Simulation summary

1. hafnium vanadium oxide HfVO$_{4}$ [I4$_{1}$md]: MACE-MPA-0 (machine-learned potential) (remark: without LO-TO splitting) highest phonon wavenumber at q = 0 (without LO–TO splitting) 761 cm⁻¹
2. wurtzite ZnO [P6$_{3}$mc]: HSE06@PBE calculated minimum direct band gap 2.466 eV; vs measured: band gap 3.2 eV (300 K)
3. lithium ruthenium palladium oxide Li$_{3}$Ru$_{3}$PdO$_{8}$ [R-3m]: PBEsol heat of formation -1.12 eV/atom
4. gadolinium titanium nitride Gd$_{2}$TiN$_{3}$ [Immm], biaxially strained by +2% in the (100) plane, cell otherwise fixed: PBEsol N(E) within ~0.2 eV of E$_{F}$ 0.304 states/eV per atom, spin polarization P close to the Fermi level -29.24 %, maximum atom-resolved spin moment 6.765 μB, total energy per atom referenced to zero strain 13.59 meV atom⁻¹, mean biaxial stress (tension positive) 8.362 GPa
5. nickel germanide Ni$_{5}$Ge$_{3}$ [C2/c], (100) in-plane biaxial strain of -3%: LAK N(E) within ~0.4 eV of E$_{F}$ 0.511 states/eV per atom, total energy per atom referenced to zero strain 16.51 meV atom⁻¹, mean biaxial stress (tension positive) -7.859 GPa
6. B20 CoSi [P2$_{1}$3], (001) in-plane biaxial strain of +1%: PBE0 calculated band gap 0.00 eV
7. Ta$_{2}$WGe$_{2}$Si$_{4}$ [C2]: PBEsol calculated band gap 0.00 eV
8. ordered Cd$_{0.5}$Hg$_{0.5}$S [Cm], -1% axial strain in the [100] direction: PBEsol total energy per atom referenced to zero strain 0.411 meV atom⁻¹, longitudinal stress in uniaxial tension (+) or compression (−) -0.471 GPa
9. GeC [P3m1], (0001) in-plane biaxial strain of -1.5%: r²SCAN low-frequency dielectric constant 10.4
10. YNbO4 [P-4m2]: GW (G0W0 from PBEsol) calculated band gap 2.97 eV; vs measured: YNbO4 (C2/c): optical gap 4.4 eV (luminescence excitation spectrum)
11. CoNa5O2S [P4/mmm], -1% biaxial strain in the (001) plane: MACE-MPA-0 (machine-learned potential) lowest zone-center optical phonon frequency (negative if imaginary) 77.82 cm⁻¹
12. copper niobium oxide CuNbO$_{3}$ [R-3c], -3.6% axial strain in the [1-100] direction: LDA average transverse strain 1.519 %
13. Rh-Cu-Al compound RhCuAl$_{2}$ [P4/mmm], biaxially strained by +2% in the (001) plane, cell otherwise fixed: PBEsol lowest zone-center optical phonon frequency (negative if imaginary) 118.9 cm⁻¹
14. NbCrN [P4/nmm], -0.5% biaxial strain in the (001) plane: PBE (remark: without LO-TO splitting) highest phonon wavenumber at q = 0 (without LO–TO splitting) 563 cm⁻¹
15. marcasite-type RuAs$_{2}$: r²SCAN (remark: without LO-TO splitting) highest phonon wavenumber at q = 0 (without LO–TO splitting) 303 cm⁻¹
16. Sr5CaSnGeO2 [Amm2]: r²SCAN (remark: doubtful: the gap is so narrow that the bands may be crossed or inverted) calculated minimum direct band gap 0.034 eV
17. hcp Mg: r²SCAN lowest zone-center optical phonon frequency (negative if imaginary) 134.1 cm⁻¹
18. magnesium oxide MgO [R-3m]: PBEsol length of lattice vector a 2.969 Å, unit-cell parameter c 59.41 Å, density ρ 3.541 g/cm3, mean nearest-neighbour distance 2.108 Å, shortest Mg nearest-neighbor distance 2.101 Å; vs measured: MgO (magnesia, Fm-3m): density 3.58 g/cm³
19. Zn2HgTe3 [I-4m2]: Stillinger-Weber (force field) shear modulus (VRH average) 17.70 GPa, aggregate Young's modulus Y (VRH) 47.31 GPa, c$_{11}$ 77.22 GPa, c$_{12}$ 31.35 GPa, c$_{13}$ 37.99 GPa, c$_{33}$ 66.26 GPa
20. ordered Ge$_{0.5}$Si$_{0.5}$O$_{2}$ [Cmmm], biaxially strained by +2% in the (001) plane, cell otherwise fixed: mBJ calculated band gap 4.34 eV
21. ZnSnO2 [Pmm2]: PET-MAD-S 1.6+D3(BJ) (machine-learned potential) V/N 16.3 A^3/atom
22. MoNbSe$_{3}$Te [P3m1]: PBE+D3(BJ) length of lattice vector a 3.393 Å, unit-cell parameter c 12.94 Å, density ρ 7.123 g/cm3, mean nearest-neighbour distance 2.595 Å, minimum first-shell distance around Te 2.778 Å, largest Te–ligand distance in the first coordination shell 2.778 Å
23. As4S3Se3, sheet, -1% biaxial strain in its plane: PBE calculated band gap 0.94 eV
24. scandium niobium oxide ScNbO$_{4}$ [P-4m2], at 8 GPa: rev-vdW-DF2 (remark: doubtful) electron band mass 0.61 m_0
25. silver titanium fluoride Ag$_{5}$Ti$_{2}$F$_{13}$ [C2/m], (001) in-plane biaxial strain of +0.5%: RPBE (remark: doubtful) electron band mass 3.02 m_0
26. HfTiSe2Te2, sheet, -2% biaxial strain in its plane: PBE (remark: doubtful) work function Φ 4.93 eV
27. In2Ga3N2As3 [Imm2], +0.5% uniaxial strain along [100]: PBE largest As–ligand distance in the first coordination shell 2.606 Å, average transverse strain -0.142 %
28. nickel silicide NiSi [Pmmn]: PBE (remark: without LO-TO splitting) highest phonon wavenumber at q = 0 (without LO–TO splitting) 399 cm⁻¹; vs measured: NiSi (Pnma): highest zone-centre phonon 398 cm⁻¹ (film, Raman scattering at room temperature)
29. Zn$_{4}$Mg$_{2}$Se$_{3}$Te$_{3}$ [P3m1]: r²SCAN (remark: doubtful: it includes the strain energy of another functional's geometry) heat of formation -0.85 eV/atom
30. ordered GeS$_{0.25}$Se$_{0.75}$ [Cm]: rev-vdW-DF2 heat of formation -0.29 eV/atom
31. Ag-In-Sn compound Ag$_{2}$In$_{4}$Sn [I4mm], biaxially strained by +2.4% in the (100) plane, cell otherwise fixed: PBE N(E) within ~0.2 eV of E$_{F}$ 0.453 states/eV per atom
32. W4TaN5 [I4/m], at 3 GPa: vdW-DF2 N(E) within ~0.2 eV of E$_{F}$ 0.415 states/eV per atom